| compound | space group | case | theory | remark | result | lab value |
|---|---|---|---|---|---|---|
| Zn2HfO4 | C2/m, no. 12 | biaxial ε∥ = +0.5%, (010) plane | r2SCAN meta-GGA | without LO-TO splitting | ω_max(Γ) 731 cm-1 | - |
| RbKTe | P4/nmm, no. 129 | - | DFT-LDA | doubtful: it includes the strain energy of another functional's geometry | E_f -1.1 eV/atom | - |
| BiSI | P21/m | - | vdW-DF-C09 | - | calculated electronic band gap 1.3 eV | BiSI (Pnma): band gap = 1.5 eV (powder, room-temperature diffuse reflectance) |
| ZrSn2S4Se2 | P3m1, no. 156 | +3% axial strain in the [11-20] direction | HSE06+D3(BJ) | - | calculated electronic band gap 1.2 eV | - |
| GaAl3Sb3As | Pmm2, no. 25 | biaxial ε∥ = -0.75%, (100) plane | r2SCAN meta-GGA | - | energy relative to the unstrained structure 1.241 meV per atom; mean in-plane stress (negative in compression) -0.965 GPa | - |
| Ti2NAs | R3m, no. 160 | - | DFT (PBEsol) | - | lowest Γ-point phonon frequency excluding acoustic modes (imaginary reported as negative) 201.4 cm-1; ab-plane electron-phonon resistivity at room temperature 20.66 μΩ-cm; 300 K lattice-scattering resistivity along c 21.45 μΩ-cm; electron-phonon coupling constant λ 0.151; mean free path of electrons at room temperature 16.70 nm | - |
| LaCo2Sb2 | Fmmm, no. 69 | - | WC | - | net magnetic moment μ 0.4 μB per atom | - |
| WP2 | Cmc21, no. 36 | biaxial ε∥ = +1%, (100) plane | HSEsol+SOC | - | calculated electronic band gap 0.0 eV | unstrained WP2 (Cmc21): band gap = 0 eV (a metal, no gap) |
| Co4CuAgAl4 | Pm, no. 6 | - | r2SCAN meta-GGA | - | density of states N(E) averaged over approximately EF ± 0.4 eV 0.522 states/eV per atom; spin polarization near EF -37.61 %; largest local magnetic moment (spin contribution) 1.619 μ_B | - |
| VTe2 | R3m | - | rVV10 | without LO-TO splitting | ω_max(Γ) 270 cm-1 | - |
| ZrAuZn4 | P6/mmm, no. 191 | - | rMS-RPBEl | - | density of states N(E) averaged over approximately EF ± 0.2 eV 0.396 states/eV per atom | - |
| Mg2Cd3Se3S2 | Cm, no. 8 | - | DFT (PBEsol) | - | mh* (harmonic average over directions) 0.369 m0; Voigt–Reuss–Hill shear modulus 16.09 GPa; E_Hill 43.86 GPa; frequency of the highest optical mode at Γ in the computed cell 339.6 cm-1; E_mix (ref. Mg2Cd3Se5 and Mg2Cd3S5, both Cm) 4.849 meV per atom; VRH Poisson's ratio 0.363 | - |
| Zr2CO | Pmma, no. 51 | - | DFT (PBEsol) | - | V/N 12 A^3/atom | - |
| CsKSb2O4 | C2, no. 5 | - | r2SCAN meta-GGA | - | E_f -1.6 eV/atom | - |
| SnGePAs | R3m, no. 160 | - | N12 | - | E_f 0.1 eV/atom | - |
| Cu2Te | C2/m, no. 12 | - | rVV10 | - | density of states N(E) averaged over approximately EF ± 0.2 eV 0.259 states/eV per atom | - |
| MgSnO2 | I4mm, no. 107 | - | B3LYP | - | calculated lowest direct bandgap 3.563 eV | - |
| GeSbSe3 | R-3 | on the lattice of SiSbSe3 | r²SCAN+D3(BJ) | - | lowest Γ-point phonon frequency excluding acoustic modes (imaginary reported as negative) 31.49 cm-1 | - |
| HfPt3S8 | P-3m1 | +1.5% biaxial strain in the (0001) plane | HISS+SOC | - | calculated lowest direct bandgap 2.106 eV | - |
| LaGd2In3 | P4/mmm | - | DFT-LDA | - | net magnetic moment μ 2.4 μB per atom | - |
| ZnMoN2 | P63/mmc, no. 194 | biaxial ε∥ = +0.5%, (0001) plane | DFT-LDA | - | calculated lowest direct bandgap 1.494 eV | - |
| Ca6MgCd3In2 | I4mm, no. 107 | - | DFT-LDA | - | density of states N(E) averaged over approximately EF ± 0.4 eV 0.608 states/eV per atom | - |
| A15 V3Pb | - | - | rVV10 | - | E_f 0.3 eV/atom | - |
| Fe2RuGa3 | P4/mmm, no. 123 | - | r2SCAN meta-GGA | doubtful: it relaxed to a cell whose proportions differ from the given one's by over 8%; without LO-TO splitting | ω_max(Γ) 243 cm-1 | - |
| Al4GeHfO10 | Amm2, no. 38 | at 5 GPa | PET-MAD-S 1.6 (machine-learned potential) | - | lowest Γ-point phonon frequency excluding acoustic modes (imaginary reported as negative) 126.1 cm-1 | - |
| Hf3TiO8 | P-43m, no. 215 | - | mTASK | - | calculated lowest direct bandgap 4.666 eV | - |
| SrNbNO2 | Ima2, no. 46 | - | HSE06 hybrid DFT | without LO-TO splitting | ω_max(Γ) 986 cm-1 | - |
| Ga2AlN3 | P-3m1, no. 164 | - | PET-MAD-S 1.6 (machine-learned potential) | - | compression modulus 255 GPa | - |
| α-PbO2 | Pbcn | -1% uniaxial strain along [100] | r2SCAN meta-GGA | - | energy relative to the unstrained structure 0.386 meV per atom; σ (uniaxial, tension positive) -0.878 GPa | - |
| Ba2ZnSi | R3m, no. 160 | - | DFT (PBEsol) | - | E_f -0.3 eV/atom | - |
| InGaAl4P2As4 | Cm, no. 8 | - | DFT (PBEsol) | without LO-TO splitting | ω_max(Γ) 430 cm-1 | - |
| NiAs2 | C2/c, no. 15 | - | PBEsol+DMFT | - | largest screened d-shell local moment in the paramagnetic phase 0.033 μ_B; largest instantaneous d-shell moment m_inst 0.955 μ_B | - |